compound; theory; unit cell dimension a [Å]; unit-cell parameter c [Å]; mass per unit volume [g/cm³]; mean nearest-neighbour distance [Å]; smallest interatomic separation [Å]; measured
γ-lithium aluminate; PBEsol; 5.171; 6.258; 2.617; 1.806; 1.761; a = 5.169, c = 6.268 Å, density = 2.56 g/cm³ (γ-NaAlO2 type)